Calculated properties

Crystal, Space group, System, Method, Atomic volume [Å³ per atom], experiment
orthorhombic Nb₂W₃, No. 69, (001) plane strained biaxially by -1.5%, AM05, 16.1, -
wurtzite GaN, No. 186, -, optB88-vdW, 11.9, volume = 11.52 Å³/atom (diffraction)
tetragonal HfZr₂TiO₈, No. 121, -, PET-MAD-S 1.6 (machine-learned potential), 11.0, -
rhombohedral In₄P₂NSb, No. 160, -, MACE-MPA-0 (machine-learned potential), 25.8, -
tetragonal Cs₂RbTaO₈, No. 121, (001) plane strained biaxially by +1%, LDA, 16.9, -
orthorhombic Mg₂CdSnO₄, No. 25, -, vdW-DF, 18.6, -
tetragonal TaSbO₅, No. 107, -, MACE-MPA-0 (machine-learned potential), 19.0, -
Ba2CuTe3, P-6, at 6 GPa, PBEsol, 35.1, -
tetragonal In₂PAs, No. 115, (001) plane strained biaxially by +0.5%, CHGNet 0.3.0 (machine-learned potential), 28.1, -
orthorhombic WAg, No. 65, -, CHGNet 0.3.0 (machine-learned potential), 16.9, -
trigonal WMoN₂, No. 164, -, PBEsol, 9.8, -
orthorhombic CoNi₂Si₆, No. 71, (001) plane strained biaxially by +3%, PET-OMat-S (machine-learned potential), 13.4, -
tetragonal InGaAl₂N₄, No. 111, uniaxial strain ε = -1% along [100], PET-OMat-S (machine-learned potential), 12.1, -
AlGa3N2P2, P3m1, +1.6% biaxial strain in the (0001) plane, PET-OMat-S (machine-learned potential), 16.4, -
tetragonal SnSi₂C₃, No. 119, (001) plane strained biaxially by +2.4%, PBEsol, 12.4, -
monoclinic TaVO₅, No. 10, at 10 GPa, MACE-MPA-0 (machine-learned potential), 12.1, TaVO5 (Pnma) at ambient pressure: volume = 16.19 Å³/atom (diffraction)
tetragonal WMoO₆, No. 103, (001) plane strained biaxially by -1%, PBEsol, 13.2, -
monoclinic MgZnO₂, No. 12, uniaxial strain ε = +1% along [001], rigid-ion Morse (force field), 9.3, -
hexagonal RuSi, No. 194, initially NiAs-type, PBE, 14.4, -
Ga6N5P, P3m1, -, GFN1-xTB (tight binding), 14.7, -
orthorhombic Mg₂Zn₂SeTe₃, No. 42, uniaxial strain ε = -0.5% along [100], LDA, 28.3, -
NbZrCN, P4/mmm, -, PBEsol, 11.4, -
monoclinic InGaTeSe, No. 10, uniaxial strain ε = -0.8% along [001], PET-MAD-S 1.6 (machine-learned potential), 25.5, -
orthorhombic WMo, No. 67, (001) plane strained biaxially by -1.5%, PBEsol, 15.2, -